First-principles data

La4Ru3Cu (Pmm2); PET-OMat-S (machine-learned potential); mean atomic volume 24 Å3/atom
Cu3AuSn6 (R-3m, #166); hybrid DFT (HSE06); mean atomic volume 22 Å3/atom
CsIF2 (P63/mmc); hybrid DFT (HSE06); mean atomic volume 34 Å3/atom
Zr2PdMn3Al2 (P3m1, #156), (10-10) biaxial strain, ε = -0.8%; DFT-PBEsol; mean atomic volume 16 Å3/atom
WSe2 (P-6m2, #187), (0001) biaxial strain, ε = +3%; DFT (LDA); mean atomic volume 21 Å3/atom [measured: unstrained WSe2 (P63/mmc): volume = 20.15 Å³/atom (diffraction)]
MnCrB4 (P6/mmm, #191); hybrid DFT (HSE06) (remark: doubtful); mean atomic volume 8 Å3/atom
As2S2Te (R3m); rev-vdW-DF2; mean atomic volume 23 Å3/atom
InSbSeTe2 (R3m, #160), under 2 GPa pressure; rev-vdW-DF2; mean atomic volume 29 Å3/atom